Calculated properties

AuSbS₂ (space group Cm)
functional: PET-MAD-S 1.6+D3(BJ) (machine-learned potential)
modulus of rigidity (Hill average): 18.85 GPa
Hill-averaged Young's modulus: 49.03 GPa
isotropic Poisson ratio (VRH): 0.300

ordered Ga₀.₅Al₀.₅BP₂ (space group Amm2)
functional: PET-OMAD-S (machine-learned potential)
modulus of rigidity (Hill average): 66.14 GPa
Hill-averaged Young's modulus: 166.2 GPa
isotropic Poisson ratio (VRH): 0.256
calculated Vickers hardness (empirical relation): 9.987 GPa
longitudinal acoustic velocity (polycrystalline average): 7.898 km/s
polycrystalline shear wave velocity: 4.523 km/s

LiTiRuBi (space group F-43m)
functional: PET-OMat-S+D3(BJ) (machine-learned potential)
modulus of rigidity (Hill average): 49.55 GPa
Hill-averaged Young's modulus: 132.3 GPa
C11: 180.8 GPa
C12: 110.7 GPa
C44: 62.46 GPa
isotropic Poisson ratio (VRH): 0.336

ordered Ba₀.₂₅Sr₀.₇₅HfO₃ (space group P4/mmm)
functional: MACE-MPA-0 (machine-learned potential)
modulus of rigidity (Hill average): 98.19 GPa
Hill-averaged Young's modulus: 245.2 GPa
C11: 324.4 GPa
C12: 82.82 GPa
C13: 81.32 GPa
C33: 323.1 GPa

MgTaCu₂ (space group Pmmm)
functional: PET-MAD-S 1.6 (machine-learned potential)
modulus of rigidity (Hill average): 47.36 GPa
Hill-averaged Young's modulus: 124.4 GPa
isotropic Poisson ratio (VRH): 0.313
longitudinal acoustic velocity (polycrystalline average): 4.309 km/s
polycrystalline shear wave velocity: 2.249 km/s
elastic Debye temperature θD: 305.6 K

CsMg₂Cd₂P₃ (space group P4mm)
functional: PET-OMat-S (machine-learned potential)
modulus of rigidity (Hill average): 17.32 GPa
Hill-averaged Young's modulus: 43.48 GPa
C11: 79.88 GPa
C12: 16.41 GPa
C13: 11.34 GPa
C33: 42.27 GPa

Pt2AgCu5 (space group I4/mmm)
functional: PET-OMAD-S (machine-learned potential)
modulus of rigidity (Hill average): 54.96 GPa
Hill-averaged Young's modulus: 148.7 GPa
C11: 249.4 GPa
C12: 104.5 GPa
C13: 154.4 GPa
C33: 192.5 GPa

Al₄GeSb₂Te (space group I-42m)
functional: HISS+SOC
modulus of rigidity (Hill average): 34.99 GPa
Hill-averaged Young's modulus: 87.68 GPa
C11: 91.57 GPa
C12: 42.79 GPa
C13: 42.47 GPa
C33: 93.48 GPa

VNb (space group Cmmm)
functional: PET-OMAD-S (machine-learned potential)
modulus of rigidity (Hill average): 26.43 GPa
Hill-averaged Young's modulus: 75.01 GPa
isotropic Poisson ratio (VRH): 0.419
longitudinal acoustic velocity (polycrystalline average): 4.938 km/s
polycrystalline shear wave velocity: 1.841 km/s
elastic Debye temperature θD: 250.5 K
experiment: VNb (alloy, Im-3m): shear modulus 39.7 GPa (Hill average of constants from in-situ neutron diffraction), Young's modulus 109.7 GPa (Hill average of constants from in-situ neutron diffraction), Poisson's ratio 0.381 (Hill average of constants from in-situ neutron diffraction), Debye temperature 300 K (calorimetric, T³ term of normal-state heat capacity)

BaLa₂Zn₂ (space group Cmmm)
functional: PET-OMat-S (machine-learned potential)
modulus of rigidity (Hill average): 9.07 GPa
Hill-averaged Young's modulus: 21.92 GPa
isotropic Poisson ratio (VRH): 0.209
longitudinal acoustic velocity (polycrystalline average): 2.139 km/s
polycrystalline shear wave velocity: 1.298 km/s
elastic Debye temperature θD: 132.2 K

Pd₃RuSi₈ (space group Pm-3m)
functional: SevenNet-0 (machine-learned potential)
modulus of rigidity (Hill average): 10.34 GPa
Hill-averaged Young's modulus: 30.22 GPa
C11: 150.6 GPa
C12: 118.0 GPa
C44: 7.57 GPa
isotropic Poisson ratio (VRH): 0.461

Au₂HgGeS₂Se₂ (space group C2)
functional: PET-OMat-S+D3(BJ) (machine-learned potential)
modulus of rigidity (Hill average): 9.43 GPa
Hill-averaged Young's modulus: 24.82 GPa
isotropic Poisson ratio (VRH): 0.317
longitudinal acoustic velocity (polycrystalline average): 2.135 km/s
polycrystalline shear wave velocity: 1.106 km/s
elastic Debye temperature θD: 127.9 K

Na2In2OSe3 (space group C2)
functional: PBEsol
modulus of rigidity (Hill average): 8.04 GPa
Hill-averaged Young's modulus: 21.95 GPa
isotropic Poisson ratio (VRH): 0.365
longitudinal acoustic velocity (polycrystalline average): 2.952 km/s
polycrystalline shear wave velocity: 1.361 km/s

Na₃CdF₆ (space group R3)
functional: PBEsol
modulus of rigidity (Hill average): 15.06 GPa
Hill-averaged Young's modulus: 40.24 GPa
C11: 65.17 GPa
C12: 37.42 GPa
C13: 29.91 GPa
C33: 49.26 GPa

3C-germanium carbide
functional: r2SCAN
modulus of rigidity (Hill average): 161.5 GPa
Hill-averaged Young's modulus: 377.4 GPa
C11: 343.5 GPa
C12: 112.7 GPa
C44: 202.4 GPa
highest zone-center phonon frequency of the computed cell: 760.8 cm^-1

Ni₃CuAl₄ (space group P4/mmm)
functional: SevenNet-0 (machine-learned potential)
modulus of rigidity (Hill average): 32.86 GPa
Hill-averaged Young's modulus: 91.45 GPa
C11: 174.0 GPa
C12: 131.1 GPa
C13: 124.0 GPa
C33: 161.3 GPa

MgCuInS₃ (space group Cm)
functional: MACE-MPA-0 (machine-learned potential)
modulus of rigidity (Hill average): 21.61 GPa
Hill-averaged Young's modulus: 57.76 GPa
highest zone-center phonon frequency of the computed cell: 339.1 cm^-1
isotropic Poisson ratio (VRH): 0.337
longitudinal acoustic velocity (polycrystalline average): 4.874 km/s
polycrystalline shear wave velocity: 2.419 km/s

Lu₂ScBiO₆ (space group R3)
functional: PBEsol
modulus of rigidity (Hill average): 60.39 GPa
Hill-averaged Young's modulus: 159.9 GPa
C11: 262.8 GPa
C12: 140.1 GPa
C13: 106.0 GPa

Si₃Ge₂Sn (space group I-4m2)
functional: PBEsol
modulus of rigidity (Hill average): 45.69 GPa
Hill-averaged Young's modulus: 113.6 GPa
C11: 139.1 GPa
C12: 32.91 GPa
C13: 50.26 GPa
C33: 119.3 GPa

MoIr₃ (space group Pm-3m)
functional: PET-OMAD-S (machine-learned potential)
modulus of rigidity (Hill average): 217.3 GPa
Hill-averaged Young's modulus: 537.3 GPa
C11: 570.0 GPa
C12: 224.3 GPa
C44: 253.2 GPa
highest zone-center phonon frequency of the computed cell: 177.9 cm^-1

Ca₂Cu (space group I4/mmm)
functional: SevenNet-0 (machine-learned potential)
modulus of rigidity (Hill average): 14.36 GPa
Hill-averaged Young's modulus: 37.34 GPa
C11: 54.61 GPa
C12: 21.19 GPa
C13: 21.54 GPa
C33: 44.42 GPa

Ga₂BiSbO₈ (space group Immm)
functional: MACE-MPA-0 (machine-learned potential)
modulus of rigidity (Hill average): 79.89 GPa
Hill-averaged Young's modulus: 206.9 GPa
isotropic Poisson ratio (VRH): 0.295
longitudinal acoustic velocity (polycrystalline average): 6.256 km/s
polycrystalline shear wave velocity: 3.374 km/s
elastic Debye temperature θD: 492.6 K

WPtNi₂ (space group I-4m2)
functional: MACE-MPA-0 (machine-learned potential)
modulus of rigidity (Hill average): 102.3 GPa
Hill-averaged Young's modulus: 273.0 GPa
C11: 339.8 GPa
C12: 238.7 GPa
C13: 218.5 GPa
C33: 445.3 GPa

Hf₃Rh (space group Fm-3m)
functional: PET-OMat-S (machine-learned potential)
modulus of rigidity (Hill average): 24.77 GPa
Hill-averaged Young's modulus: 69.64 GPa
C11: 149.2 GPa
C12: 110.4 GPa
C44: 29.18 GPa
isotropic Poisson ratio (VRH): 0.406